Calculations on Ca2NF (R-3m) with DFT-PBEsol yield a formation energy per atom of -2.1 eV per atom.
Calculations on PtTiS2Se2 (P-3m1) (at 6 GPa) with r²SCAN+D3(BJ) (remark: without LO-TO splitting) yield a maximum zone-center phonon frequency (no LO-TO splitting) of 364 cm⁻¹.
Calculations on Ga2InAuLa (C2) with DFT (r2SCAN) yield a near-Fermi-level density of states (DOS, window half-width ≈ 0.4 eV) of 0.296 states/eV per atom.
Calculations on CoPdSn2 (P-3m1) with DFT (r2SCAN) yield a formation energy per atom of -0.2 eV per atom.
With PET-OMat-S+D3(BJ) (machine-learned potential), we obtain for Td-WSe2 a formation energy per atom of -0.4 eV per atom. As measured, WSe2 (P63/mmc) has a formation enthalpy of -185.3 kJ/mol (298 K).
Calculations on HfSc2CaO6 (R-3) with DFT-PBEsol yield a total (electronic + ionic) dielectric constant of 16.
With WC, we obtain for InB3P2Sb2 (P-4m2) a near-Fermi-level density of states (DOS, window half-width ≈ 0.2 eV) of 0.052 states/eV per atom.
With hybrid DFT (HSE06), we obtain for Ge4SSe3 (Pmmm) a V/N of 22 Å³/atom.
Calculations on Zn2Pd4TiTa (Cmmm) with hybrid DFT (HSE06) yield a mixing enthalpy with respect to I4/mmm TiPd2Zn and I4/mmm TaPd2Zn of -27.29 meV per atom, a Poisson's ratio from the Hill-averaged bulk and shear moduli of 0.329, an aggregate compressional wave velocity VP of 4.908 km/s, a vt (polycrystal) of 2.475 km/s and a ΘD (elastic) of 335.4 K.
With PET-MAD-S 1.6 (machine-learned potential), we obtain for TaRb2FrO4 (I-42m) a V/N of 24 Å³/atom.
Calculations on CsCl-type LaCd (Pm-3m) with BEEF-vdW yield a V/N of 31 Å³/atom. Measurements on it find a volume of 29.66 Å³/atom (diffraction).
Calculations on 4H hexagonal Ag with DFT (r2SCAN) yield an a of 2.910 Å, a length of lattice vector c of 9.445 Å, a ρ of 10.35 g/cm³, a ⟨dNN⟩ of 2.898 Å, a d_min(Ag–first shell) of 2.898 Å and a longest Ag–X distance (X = first-shell neighbor) of 2.910 Å. As measured, it has a = 2.886, c = 10 Å (diffraction). As measured, Ag (Fm-3m) has a density of 10.5 g/cm³ (bulk).
Calculations on Ni2PtIrSi2 (P4mm) with hybrid DFT (HSE06) yield a B0 of 253 GPa.
Calculations on NiAu2Zn (P4/mmm) with DFT-PBEsol yield a computed E_gap of 0.0 eV.
Calculations on Ni2YMg2 (I4/mmm) with hybrid DFT (HSE06) yield a V/N of 18 Å³/atom.
Calculations on CdPb4TeSe4 (I4/m) with M05 yield a computed E_gap of 1.4 eV.
Calculations on Pb8ZrHf3 (Cm) with DFT (r2SCAN) yield a V/N of 25 Å³/atom.
Calculations on AuK5O2Se (P4/mmm) with DFT (r2SCAN) yield a lowest Γ-point phonon frequency excluding acoustic modes (imaginary reported as negative) of 59.48 cm⁻¹.
Calculations on ZnAlRu3Ta (I4/mmm) with MACE-MPA-0 (machine-learned potential) yield a V/N of 15 Å³/atom.
With DFT (r2SCAN), we obtain for V6N (P-31m) a V/N of 12 Å³/atom.
With DFT (r2SCAN), we obtain for Mg2STe (R3m) a V/N of 28 Å³/atom.
With vdW-DF2, we obtain for YGa2Ge2 (P-3m1) (on the lattice of YAl2Ge2) a near-Fermi-level density of states (DOS, window half-width ≈ 0.2 eV) of 0.363 states/eV per atom.
With DFT (r2SCAN), we obtain for wurtzite SiC (started as wurtzite) a ρ of 3.223 g/cm³, a ⟨dNN⟩ of 1.882 Å, an a of 3.074 Å, a length of lattice vector c of 5.047 Å and a shortest Si nearest-neighbor distance of 1.882 Å. In experiments on SiC (P63mc), the density is 3.2 g/cm³ (2H wurtzite, single crystal, X-ray density, X-ray diffraction) and a = 3.08, c = 5.05 Å (2H (wurtzite)).
With hybrid DFT (HSE06), we obtain for AuNb (Pmma) (on the lattice of NbPt) a computed E_gap of 0.0 eV.